First-principles data

Within revM06, Ga3AlPAs3 (space group Pmm2) (+1.5% biaxial strain in the (001) plane) is found to have a theoretical smallest valence-to-conduction band gap at the same k-point of 3.101 eV.
tetragonal TiMo$_{2}$Ga (space group P4/mmm) was studied in PET-OMat-S (machine-learned potential), where its ΔE$_{f}$ equals -0.2 eV atom⁻¹.
Within MACE-MPA-0+D3(BJ) (machine-learned potential), tetragonal strontium aluminum niobate (space group I4/m) (uniaxial strain ∥ [110]: -2.4%) is found to have an energy relative to the unstrained structure of 5.465 meV atom⁻¹ and a uniaxial stress σ (positive in tension) of -6.263 GPa.
Within DFT (PBEsol), AgCuCdSiS4 (space group I-4) is found to have a volume per atom of 20 Å3/atom.
monoclinic ordered In$_{0.25}$Al$_{0.5}$Ga$_{0.25}$As$_{0.5}$Sb$_{0.5}$ (space group Pm) was studied in DFT (PBEsol), where its volume per atom equals 27 Å3/atom.
trigonal MgCd$_{2}$SSe$_{2}$ (space group P3m1) was studied in r2SCAN meta-GGA, where its cell parameter a equals 3.915 Å, its length of lattice vector c equals 9.608 Å, its volumetric mass density equals 5.719 g/cc and its average distance from each atom to its closest neighbor equals 2.745 Å.
Within PET-OMat-S (machine-learned potential), tetragonal Nb$_{2}$Zn (space group I4/mmm) is found to have a volume per atom of 17 Å3/atom.
Within DFT (PBEsol), tetragonal lanthanum vanadate (space group I4$_{1}$/a) (input structure in space group C2/c) is found to have a ΔE$_{f}$ of -3.1 eV atom⁻¹.
tetragonal Ti$_{3}$MoAl$_{2}$ (space group P4/mmm) was studied in PET-MAD-S 1.6 (machine-learned potential) (remark: without LO-TO splitting), where its highest Γ-point phonon frequency equals 336 cm^-1.
Within r2SCAN meta-GGA, Mg2Sc2Ag3 (space group R-3m) (on the lattice of Mg2Sc2Pt3) is found to have an average DOS within approximately ±0.2 eV of the Fermi level of 0.486 states/eV per atom.
tetragonal VHfCN (space group I4$_{1}$md) was studied in DFT (PBEsol), where its K$_{0}$ equals 273 GPa.
MgZnO2 (space group R-3m) was studied in PBEsol+D3(BJ), where its ΔE$_{f}$ equals -2.3 eV atom⁻¹.
Cd3Zn4Se7 (space group R3m) was studied in MACE-MPA-0+D3(BJ) (machine-learned potential), where its volume per atom equals 25 Å3/atom.
Within DFT (PBEsol), tetragonal RuCu$_{4}$Al$_{5}$ (space group P4/m) is found to have an average DOS within approximately ±0.2 eV of the Fermi level of 0.215 states/eV per atom, a G$_{VRH}$ of 75.41 GPa, a VRH-averaged elastic modulus E of 193.7 GPa, an elastic constant C$_{11}$ of 251.7 GPa, an elastic constant C$_{12}$ of 77.54 GPa and an elastic constant C$_{13}$ of 118.3 GPa.
tetragonal BaMgO$_{2}$ (space group P4/nmm) was studied in DFT (PBEsol) (remark: without LO-TO splitting), where its highest Γ-point phonon frequency equals 546 cm^-1.
orthorhombic WAu$_{5}$ (space group Cmmm) was studied in SCAN+rVV10, where its theoretical band gap E$_{g}$ equals 0.0 eV.
As measured, PdTe2 (P-3m1) has a volume of 23.90 Å³/atom (113 K, diffraction). Within r2SCAN+D3(BJ), 1T-palladium ditelluride is found to have a volume per atom of 24 Å3/atom.
tetragonal SrAlPdGe$_{2}$ (space group I$\bar{4}$m2) was studied in DFT (PBEsol), where its ΔE$_{f}$ equals -0.6 eV atom⁻¹.
monoclinic ordered LiTlS$_{0.5}$Te$_{1.5}$ (space group C2) ((001)-plane biaxial strain: +0.5%) was studied in MACE-MPA-0 (machine-learned potential), where its volume per atom equals 32 Å3/atom.
Within r2SCAN meta-GGA, tetragonal ZrCoAl$_{5}$ (space group P4/mmm) is found to have an average DOS within approximately ±0.2 eV of the Fermi level of 0.299 states/eV per atom.
ScAgSeTe (space group R-3m) (at 1 GPa) was studied in DFT (PBEsol), where its volume per atom equals 23 Å3/atom.
orthorhombic ordered BeZnS$_{0.5}$Te$_{1.5}$ (space group Pmm2) was studied in HSE06 hybrid DFT, where its volumetric mass density equals 5.032 g/cc, its average distance from each atom to its closest neighbor equals 2.432 Å, its cell parameter a equals 4.015 Å, its b-axis length equals 4.043 Å, its length of lattice vector c equals 11.46 Å and its average Zn-site bond length (4 nearest neighbors) equals 2.555 Å.
In experiments on CrP (Pnma), the volume is 12.47 Å³/atom (diffraction). orthorhombic chromium monophosphide (space group Cmcm) was studied in r2SCAN meta-GGA, where its volume per atom equals 12 Å3/atom.
rhombohedral ordered ScSi$_{0.5}$Ge$_{0.5}$Se$_{3}$ (space group R3) ((0001)-plane biaxial strain: -3%) was studied in HSE06+D3(BJ) (remark: without LO-TO splitting), where its highest Γ-point phonon frequency equals 485 cm^-1.